CsCl-type AlPd by GGA-PBEsol (remark: without LO-TO splitting) -> highest phonon wavenumber at q = 0 (without LO–TO splitting) 239 cm⁻¹
SnGeO4 (#65), -1% equibiaxial strain in (001) by GGA-PBEsol -> calculated lowest direct bandgap 1.037 eV
Al3GaZn6O12 (#8), +2% equibiaxial strain in (001) by HSE06@PBE -> calculated energy gap 3.27 eV
CsNaH2O2 (Pm) by GGA-PBEsol -> calculated lowest direct bandgap 2.594 eV
Ni2Ti2GeSi3 (#6), +2% equibiaxial strain in (001) by GGA-PBE -> N(E) within ~0.2 eV of EF 0.650 states/eV per atom, strain energy per atom 6.560 meV atom⁻¹, ⟨σ∥⟩ (tension positive) 3.607 GPa
zinc metavanadate (ZnV2O6) (#5) by PBE0 -> calculated energy gap 4.85 eV; vs measured: optical gap = 2.09 eV (from a Tauc plot for an indirect gap, at an unstated temperature, by diffuse reflectance, on a powder)
wurtzite MgTe (P63mc), +2% biaxial strain in the (0001) plane by GGA-PBE -> lattice strain Δd/d0 of the (0001) planes -1.653 %
CdY2S4 thiospinel by DFT-LDA -> atomic volume 24.0 Å^3/atom
FeMnLaGe2 (#119) by GGA-PBEsol -> calculated energy gap 0.00 eV
Ta2KLiO6 (#146) by HSE03 -> calculated energy gap 3.81 eV
CoMnRuSi (#216) by r²SCAN -> net spin moment 1.01 μB per atom; vs measured: CoMnRuSi (alloy, Fm-3m): saturation moment per atom = 0.98 μB (3 K, vibrating sample magnetometry)
Al2InLa2Sb (#44), -1% equibiaxial strain in (001) by GGA-PBEsol -> calculated energy gap 0.00 eV